Simulation summary

r2SCAN+D3(BJ) run on beta-GaSe [P63/mmc], at 1.5 GPa finished: theoretical electronic band gap = 1.20 eV; vs measured: GaSe (P63/mmc) at ambient pressure: band gap = 2.0 eV
PET-OMat-S (machine-learned potential) run on Pt₃Zn₃Sn₂ [Pmm2] finished: lowest Γ-point phonon frequency excluding acoustic modes (imaginary reported as negative) = 22.91 cm-1
vdW-DF-C09 run on NiP2O6 [P-1] finished: maximum local spin moment = 1.615 μ_B
PBE+U run on SrCo2Sn2O8 [P1] finished: volume per atom = 17.2 Å^3/atom
DFT (PBEsol) run on Mg₂Zn₃O₅ [I4̄m2] (remark: doubtful: the differences between the cells may be largely numerical noise or rounding) finished: CBM effective mass = 0.24 m_e
DFT (PBEsol) run on HfZrSiGe [Pm], (001)-plane biaxial strain: -2% finished: density of states N(E) averaged over approximately EF ± 0.2 eV = 0.296 states/eV per atom, energy relative to the unstrained structure = 11.44 meV per atom, average in-plane normal stress (+ tensile, − compressive) = -5.290 GPa
DFT (PBE) run on rock-salt YAs [Fm-3m] finished: density of states N(E) averaged over approximately EF ± 0.2 eV = 0.111 states/eV per atom, Hill shear modulus = 51.53 GPa, Hill-averaged Young's modulus = 126.3 GPa, elastic constant C11 = 180.5 GPa, elastic constant C12 = 24.84 GPa, elastic constant C44 = 38.87 GPa
DFT-LDA run on Zn₂TiMnO₆ [P4/mmm] (remark: not the ground state) finished: maximum local spin moment = 2.371 μ_B
PET-OMat-S (machine-learned potential) run on Ga5As4Sb [Cm], +1.5% uniaxial strain along [010] finished: volume per atom = 25.2 Å^3/atom
vdW-DF-C09 run on Co₂Ag₂In₃Al₃ [Pm], (001)-plane biaxial strain: -1.5% (remark: doubtful) finished: density of states N(E) averaged over approximately EF ± 0.2 eV = 0.328 states/eV per atom, energy relative to the unstrained structure = 3.666 meV per atom
SevenNet-l3i5 (machine-learned potential) run on ScAlO₃ [R32] finished: B0 = 196 GPa; vs measured: ScAlO3 (Pnma): bulk modulus = 218 GPa (isothermal equation of state from diffraction to 5.2 GPa)
DFT (PBEsol) run on CoNiSb₆ [C2/m], (001)-plane biaxial strain: +1% (remark: doubtful) finished: density of states N(E) averaged over approximately EF ± 0.4 eV = 0.408 states/eV per atom
hybrid DFT (HSE06) run on Se [P3121] finished: theoretical electronic band gap = 1.07 eV; vs measured: band gap = 1.79 eV (hexagonal (grey, metallic), 300 K)
HSEsol run on Cu2WS2Se2, sheet, -0.8% biaxial strain in its plane (remark: doubtful: the step to a band edge, which was taken from another method's bands, may not hold here) finished: theoretical electronic band gap = 2.23 eV
DFT (PBE) run on D022-TiGa₃, +1.6% biaxial (100) strain at constant perpendicular cell length finished: density of states N(E) averaged over approximately EF ± 0.2 eV = 0.358 states/eV per atom, mean magnitude of the group velocity on the Fermi surface = 5.556 10⁵ m/s, energy relative to the unstrained structure = 5.582 meV per atom, average in-plane normal stress (+ tensile, − compressive) = 3.295 GPa
DFT (PBEsol) run on Si₁₁GeN₁₆ [P1], +2% axial strain in the [001] direction finished: theoretical lowest direct bandgap = 4.220 eV
DFT (PBEsol) run on Sn₃Ge₃N₈ [Pm], (001)-plane biaxial strain: -0.75% finished: CBM effective mass = 0.17 m_e
DFT (PBEsol) run on InAlP₂ [P4̄m2], -0.5% axial strain in the [001] direction finished: volume per atom = 22.7 Å^3/atom
DFT (r2SCAN) run on rock-salt AgCl [Fm-3m], started as P21/m finished: ε∞ (isotropic average) = 4.523, long-wavelength index of refraction (isotropic average) = 2.127, Δn (ne − no) = 0.000; vs measured: electronic permittivity = 3.97 (low temperature), refractive index = 2
MACE-MPA-0 (machine-learned potential) run on Pd₃Au₃Al₂ [R3̄m] finished: lowest Γ-point phonon frequency excluding acoustic modes (imaginary reported as negative) = 54.10 cm-1
DFT (PBE) run on MnZnTi₂O₆ [R3] finished: volume per atom = 10.8 Å^3/atom
PBE+U run on Mg₂GdCd₅ [Cmcm] finished: net magnetic moment μ = 0.00 μB/atom
DFT-LDA run on CuPt-ordered GaAlAs₂ (remark: without LO-TO splitting) finished: highest phonon wavenumber at q = 0 (without LO–TO splitting) = 366 cm-1
revTPSS run on Sn₂HfZrO₆ [P4/mmm] (remark: doubtful: it includes the strain energy of another functional's geometry) finished: E_f = -2.42 eV per atom